Simulation summary

- ScInN2 in P3m1: DFT-LDA formation enthalpy -1.10 eV/atom
- SO3 in P21/c: DD-RSH-CAM calculated minimum direct energy gap 11.01 eV
- Ga2InBP4 in Pm: rMS-RPBEl (remark: doubtful: it includes the strain energy of another functional's geometry) formation enthalpy -0.13 eV/atom
- AlSc2N3 in I4/mmm: GAM (remark: without LO-TO splitting) maximum zone-center phonon frequency (no LO-TO splitting) 686 1/cm
- ordered HgTe0.75S0.25 in P-43m: DFT-LDA (remark: doubtful: it includes the strain energy of another functional's geometry) energy of mixing ΔE_mix (reference states: HgTe and HgS, both in space group F-43m) 22.61 meV per atom
- ordered Sn0.5Ge0.125Si0.375 in R3m: GGA-PBEsol V/N 27.1 Å³/atom
- YCaAsS in R3m: PET-OMAD-S (machine-learned potential) elastic tensor component C44 51.09 GPa, νH 0.232, longitudinal wave velocity of the polycrystalline aggregate 5.404 km s⁻¹, aggregate shear-wave velocity VS 3.192 km s⁻¹, θD from elastic constants 368.4 K
- AlCaPO in P63mc, on the lattice of CaAlAsO: N12-SX calculated bandgap 3.26 eV
- AlIn2N3 in P3m1, -1% uniaxial strain along [0001]: revM11 calculated bandgap 6.85 eV
- ordered Cd0.4Hg0.6S0.6Se0.4 in Imm2: vdW-DF-cx calculated bandgap 0.00 eV
- V4WTa3Ge4 in I4mm: r2SCAN meta-GGA density 11.28 g/cm³, average nearest-neighbor distance ⟨dNN⟩ 2.566 Å, lattice parameter a 5.061 Å, lattice parameter c 14.03 Å, mean Ta–neighbor distance (5 nearest neighbors) 2.637 Å, mean W–neighbor distance (5 nearest neighbors) 2.631 Å
- NaAgPtF6 in P312: r²SCAN+D3(BJ)-ATM (remark: doubtful) hole conductivity effective mass (directional harmonic mean) 7.486 mₑ
- ZnZrGe2 in P4/nmm: r2SCAN meta-GGA formation enthalpy -0.47 eV/atom
- SnBi2CaO6 in R3, -0.5% uniaxial strain along [11-20]: r2SCAN meta-GGA lattice parameter c 14.81 Å, density 7.537 g/cm³, average nearest-neighbor distance ⟨dNN⟩ 2.137 Å, shortest Bi nearest-neighbour distance 2.236 Å, longest Bi bond length in the first coordination shell 2.627 Å, strain averaged over the two transverse directions 0.236 %
- Al4NbLa in F-43m: GGA-PBEsol Hill-averaged shear modulus GH 40.25 GPa, E_VRH 106.3 GPa, elastic tensor component C11 168.1 GPa, elastic tensor component C12 64.34 GPa, elastic tensor component C44 33.93 GPa, νH 0.321
- Ga4InN3Sb2 in R3m: HSE06 hybrid DFT V/N 17.6 Å³/atom
- RbBrF2 in P63/mmc: AM05 elastic tensor component C44 -0.16 GPa
- CdLiPSe4 in I-4: GGA-PBEsol frequency of the lowest Γ-point optical mode (negative values denote imaginary frequencies) 34.41 1/cm, ⟨ε∞⟩ 5.968, n∞ (orientational average) 2.443, linear birefringence (e-ray index minus o-ray index) 0.009
- Na2CaCl4 in Cmmm: DFT-LDA V/N 23.3 Å³/atom
- ZnHgTe2 in P3m1, -3% biaxial strain in the (11-20) plane: r2SCAN meta-GGA frequency of the lowest Γ-point optical mode (negative values denote imaginary frequencies) 13.34 1/cm
- GaMn2LiO4 in I-42m: PBEsol+SOC (remark: not the ground state) total magnetic moment per atom 1.25 μB/atom
- InHf4MgN2 in P-6m2, on the lattice of MgTi4InN2: r2SCAN meta-GGA electronic density of states near the Fermi level (within about 0.2 eV) 0.361 states/eV per atom
- PdHf in P4/nmm: DFT-LDA (remark: doubtful: it includes the strain energy of another functional's geometry) formation enthalpy -0.63 eV/atom [experimental value: PdHf (Cmcm): formation enthalpy -134.8 kJ/mol (high-temperature mixing calorimetry at 1400 K)]
- HfZrSnSe6 in P312: r²SCAN+D3(BJ) frequency of the lowest Γ-point optical mode (negative values denote imaginary frequencies) 43.26 1/cm
- eta-Ti3N2 in R-3m: r²SCAN+rVV10 electronic density of states near the Fermi level (within about 0.2 eV) 0.618 states/eV per atom
- CdAt2 in R-3m, at 1 GPa: optB88-vdW frequency of the lowest Γ-point optical mode (negative values denote imaginary frequencies) 39.81 1/cm
- Pb3SiGe4 in R3m, on the lattice of Sn3SiGe4: HLE17 electronic density of states near the Fermi level (within about 0.2 eV) 0.206 states/eV per atom
- ordered Zn0.4Cd0.6Se0.2S0.8 in Cm: DFT-LDA hole conductivity effective mass (directional harmonic mean) 0.292 mₑ
- ZnMg5S2Te4 in P3m1: r2SCAN meta-GGA density 3.632 g/cm³, average nearest-neighbor distance ⟨dNN⟩ 2.587 Å, lattice parameter a 4.333 Å, lattice parameter c 21.41 Å, average distance from the Mg site to its 4 nearest neighbors 2.684 Å
- Pt3S in Cmcm: MACE-MPA-0 (machine-learned potential) (remark: doubtful: it relaxed to a cell whose proportions differ from the given one's by over 8%) bulk modulus K 142 GPa
- GaRuSr2 in R3m, at 4.5 GPa: HSE06 hybrid DFT V/N 28.8 Å³/atom
- B6P2AsSb3 in P3m1, -0.8% biaxial strain in the (10-10) plane: PET-MAD-S 1.6 (machine-learned potential) energy difference ΔE with respect to the unstrained lattice 1.897 meV per atom, avg. in-plane stress (+ = tension) -2.618 GPa